MnCdSSe (P3m1), opposite spins on successive (0001) layers; DFT (PBE); highest spin moment of any atom: 4.304 μ_B; E − E_FM (FM-initialized reference): -14.60 meV per Mn atom
Zn₂MgO₃ (P3m1), using the CdZn₂O₃ cell parameters; MACE-MPA-0 (machine-learned potential); elastic stiffness coefficient c44: 36.51 GPa; Poisson's ratio (Hill): 0.234; aggregate compressional wave velocity V_P: 5.457 km/s; speed of sound (shear waves, polycrystal): 3.215 km/s; θ_D^el: 441.9 K
ordered W₀.₅Mo₀.₅SSe (P3m1), +1% biaxial strain parallel to (0001); r2SCAN+rVV10; lowest zone-centre optic mode frequency (negative when imaginary): 15.94 cm⁻¹
MoZr2CN2 (P3m1), at 6 GPa; DFT (PBE); electronic DOS g(E_F): 0.430 states/eV per atom
ordered Mg₀.₁₂₅Zn₀.₈₇₅S₀.₇₅Se₀.₂₅ (P3m1), -3% biaxial strain parallel to (0001); r2SCAN+rVV10; effective mass of electrons: 0.19 mₑ
Hg₂Zn₅SeTe₆ (Imm2); PET-MAD-S 1.6+D3(BJ) (machine-learned potential); bulk modulus B: 48 GPa
TaInAg₂O₅ (P4mm), at a pressure of 15 GPa; DFT (r2SCAN); (V − V_0)/V_0: -11.14 %
MgGeN₂ (magnesium germanium nitride) (R3m); DFT (r2SCAN); lowest zone-centre optic mode frequency (negative when imaginary): 161.9 cm⁻¹
Cr₂Ti₄CN (P-3m1); PET-OMat-S (machine-learned potential); Hill-averaged shear modulus G_H: 23.41 GPa; Hill-averaged Young's modulus: 67.29 GPa; elastic stiffness coefficient c11: 215.5 GPa; elastic stiffness coefficient c12: 194.5 GPa; elastic stiffness coefficient c13: 123.3 GPa; elastic stiffness coefficient c33: 300.8 GPa
SnF₄ (tin tetrafluoride) (I4/mmm), +0.8% biaxial strain parallel to (001); r2SCAN+D3(BJ); a-axis length: 4.105 Å; density: 4.986 g/cm³; avg. NN distance r_NN: 1.959 Å; distance from fluorine to the furthest atom in its first coordination sphere: 2.052 Å; strain perpendicular to the (001) plane: -0.064 %; vs observed: unstrained SnF4 (SnF4 type, I4/mmm): a = 4.048, c = 7.93 Å; unstrained SnF4 (tetragonal, I4/mmm): density 4.78 g/cm³ (298 K)
ordered Mg₀.₅Cd₀.₂₅Zn₀.₂₅O (P4/mmm), at a pressure of 3 GPa; DFT (PBEsol); (V − V_0)/V_0: -1.764 %
ordered MoSe₀.₅Te₁.₅ (P3m1); HSE06@PBE; theoretical electronic band gap: 0.89 eV
ordered In₀.₅Ga₀.₅P (P3m1), at a pressure of 6 GPa; GW (G0W0@PBE); theoretical electronic band gap: 1.61 eV; vs observed: In0.5Ga0.5P (phase not stated): band gap 1.83 eV (p-type layer in tandem cell)
LiCuO (I4/mmm), +3.38% shear strain between [110] and [001]; WC (remark: doubtful); effective mass of electrons: 0.62 mₑ
ilmenite-type manganese metastannate, -1.5% biaxial strain parallel to (0001); rigid-ion Morse (force field); mean atomic volume: 11.9 Å3/atom; vs observed: unstrained MnSnO3 (R-3): volume 12.02 Å³/atom (diffraction)
Zr₂N (P4₂/mnm); DFT (PBE); density of electronic states g(E) within roughly 0.2 eV on either side of the Fermi level: 0.524 states/eV per atom
ZrZn₃Cs₂F₁₂ (R-3m); DFT (r2SCAN); heat of formation: -3.12 eV atom⁻¹
Al₆Ti₂Mo (C222); DFT (r2SCAN); mean atomic volume: 16.1 Å3/atom
LiYF₄ (lithium yttrium fluoride) (R-3m); DFT (PBE); mean atomic volume: 13.2 Å3/atom; vs observed: LiYF4 (I41/a): volume 11.93 Å³/atom (diffraction)
InCa₃ (Fm-3m), (111) biaxial strain, ε_∥ = +1.5%, ε_⊥ = 0; DFT (PBEsol); lowest zone-centre optic mode frequency (negative when imaginary): 76.12 cm⁻¹
AlIn₅Sb₄As₂ (Cm); PET-OMAD-S (machine-learned potential); lowest zone-centre optic mode frequency (negative when imaginary): 33.39 cm⁻¹
ordered Na₀.₅Li₀.₅Ta₀.₅Nb₀.₅O₃ (R3), -1.5% biaxial strain parallel to (11-20); revPBE; mean atomic volume: 11.8 Å3/atom
ordered MoSSe₀.₂₅Te₀.₇₅ (Cm); SevenNet-l3i5+D3(BJ) (machine-learned potential) (remark: without LO-TO splitting); maximum zone-center phonon frequency (no LO-TO splitting): 424 cm⁻¹
CoInTeSe (P3m1); DFT (PBEsol); heat of formation: -0.14 eV atom⁻¹